Computed values

Task: estimate the r2SCAN+rVV10 result for the caesium silver antimony chloride double perovskite (110) surface (Fm-3m).
Answer: surface energy per unit area 0.30 J/m^2

Q: What does r²SCAN give for cubic AlRhY₄ (F-43m)?
A: The D_calc is 5.22 g/cc, the formation energy ΔE_cp relative to the most competing phases is -9 meV per atom, the cohesive energy (E_coh) is 4.78 eV/atom and the density of states at the Fermi energy is 0.61 per eV per atom.

Task: estimate the r2SCAN0 result for rhombohedral Ti₇Zn₈LaF₄₈ (R-3).
Answer: theoretical bandgap 1.01 eV

Task: estimate the r2SCAN+rVV10 result for orthorhombic ZrCu₂Tl₂Te₄ (C222).
Answer: shear modulus 13 GPa and Young's modulus 35 GPa

Task: estimate the G₀W₀@r2SCAN result for Y4O4S3 (Amm2) (start: r²SCAN).
Answer: minimum direct G0W0 band gap (r2SCAN starting point) 3.60 eV and ΔE_g (direct minus fundamental, G0W0 from r²SCAN) 0.00 eV

Task: estimate the PBEsol ΔSCF, scaled to measurement result for orthorhombic ZrCa₂O₄ (Pbca).
Answer: estimated E_abs (Ce³⁺, lowest 4f→5d) 3.12 eV

Q: What does the study of a defect (r2SCAN+rVV10, against HSE06's band edges, with one trapped carrier's self-interaction removed) give for Ge_Se in monoclinic Zn₂CdSe₃ (Cc)?
A: The energy of formation of the defect with the Fermi energy at the gap centre, in the growth limit that favours it is 2.32 eV and the E_form (lowest-energy defect site, midgap E_F, growth conditions favouring the defect) is 2.23 eV.

Task: estimate the the study of a defect (r2SCAN, along one configuration coordinate) result for Mn_As in tetragonal MgAs₂ (I4₁22).
Answer: FWHM of the defect emission band at 300 K 0.31 eV and HR factor of the defect 16.9